Simulation summary

[LDA] AuLuGe (space group F-43m), compare: structure: V_LDA = 20.78 Å³/atom, formation energy in the local density approximation = -0.765 eV/atom; vs experimental value: AuLuGe (P63mc): volume 19.68 Å³/atom (diffraction)
[r2SCAN] ordered MnAs0.5P0.5 (space group P-6m2): volume per atom = 15.6 Å³/atom
[PBE] BiInAuPdLa (space group P4/nmm): magnetic moment = 0.00 μ_B/atom
[HSE06] BaGaSnH (space group P3m1): volume per atom = 24.2 Å³/atom
[HSE06] NbCd2LuO6 (space group R3): calculated smallest direct band-gap energy Eg,dir = 4.08 eV, volumetric mass density = 7.41 g cm⁻³, formation energy with respect to competing phases = 45 meV/atom
[r2SCAN] CoLi2GeO4 (space group Pmn21): volume per atom = 10.7 Å³/atom
[r2SCAN] AgInTe2 (space group I-42d): calculated band gap = 0.55 eV; vs experimental value: band gap 0.96 eV
[HSE06] rock-salt cobalt(II) oxide: E_f = -1.46 eV/atom; vs experimental value: formation enthalpy -237.9 kJ/mol (cubic, 298.15 K)
[r2SCAN+rVV10] CaBaSi (space group Pnma): magnetic moment = 0.00 μ_B/atom
[r2SCAN+rVV10] K2TlPaTe4 (space group I-42m): formation energy with respect to competing phases = 193 meV/atom
[r2SCAN+D4] ordered PI1.5Cl5.5 (space group Cm): E_f = -0.56 eV/atom
[PBE] rock-salt silver chloride (space group Fm-3m): magnetic moment = 0.00 μ_B/atom